formula  symmetry  case  functional  atomic volume [Å³/atom]  experiment
BS  Fmm2  -  rev-vdW-DF2  13.8  -
Fe9Co2Ni  P4/mmm, No. 123  -  DFT (r2SCAN)  11.5  -
Zr5Cu3  P4/mmm, No. 123  (001) biaxial strain, ε = +1%  DFT-PBEsol  18.3  -
CrPt  Pmma, No. 51  (001) biaxial strain, ε = -3%  SevenNet-l3i5 (machine-learned potential)  13.4  -
Al7N3P3As  Imm2  -  DFT (r2SCAN)  15.7  -
In2AlSb3  Imm2  -  AM05  33.1  -
EuCuSF  P4/nmm, No. 129  -1% uniaxial strain parallel to [001]  PET-OMat-S (machine-learned potential)  16.5  unstrained EuCuSF (P4/nmm): volume = 16.85 Å³/atom (diffraction)
FeOI  P2/c, No. 13  -  DFT (LDA)  18.4  -